| crystal | symmetry | method | result | measured |
|---|---|---|---|---|
| MnCoNiAl | No. 216 | HISS | magnetic moment per atom 1.35 μB per atom | MnCoNiAl (alloy, Pm-3m): saturation moment per atom 1.175 μB (5 K, magnetisation isotherm to 50 kOe) |
| CaSiN2 | No. 122 | PET-OMat-S+D3(BJ) (machine-learned potential) | bulk modulus B 137 GPa | - |